Crystal; Symmetry; expt.; Method; Formation energy [eV per atom]
Ba4ZnO; Cmcm; -; r²SCAN; -0.96
CdTeO4; Pbcn; -; r²SCAN; -1.21
Ca3Ni4As4; Immm; -; r²SCAN; -0.83
aragonite-type NdBO3; -; -; r2SCAN+rVV10; -3.35
Li3AgGe; Cmcm; -; r2SCAN+rVV10; -0.29
LuNi4P2; P42/mnm; -; r²SCAN; -0.86
Sr3Ag2O5; Immm; -; HSE; -1.68
Nb3AsTe3; P63/m; -; r²SCAN; -0.64
Ca2BiVO6; Cmc21; -; r²SCAN; -2.70
Mg2ZnSe2S; Cmc21; -; r2SCAN+rVV10; -1.29
CaGeN; C2/m; -; r²SCAN; -0.54
In2ZrSe3; P21/m; -; r²SCAN; -0.98
ThMn6Ga2Sn4; P6/mmm; -; r²SCAN; -0.21
Cd3PI2Cl; Pm; -; r2SCAN+rVV10; -0.63
BaLaCuTe3; Pnma; -; r²SCAN; -1.54
BaSi; Cmcm; formation enthalpy = -100.2 kJ/mol, or -0.5193 eV/atom (powder, Knudsen effusion vapour pressures); optB86b-vdW; -0.51
PbZn2O4; Imma; -; HSE; -1.17
VIr5; Cmmm; -; r²SCAN; -0.36
defect chalcopyrite HgGa2S4; I-4; -; r²SCAN; -0.68
K2PbO3; Cmc21; -; r²SCAN; -1.37
AgSnF6; P-1; -; GGA-PBEsol; -1.92
LaAgMg2F8; I4/mmm; -; r²SCAN; -3.44
Ta3Mo5; P4/mmm; -; r²SCAN; -0.20
Bi3PS2; C2/c; -; r2SCAN+rVV10; -0.09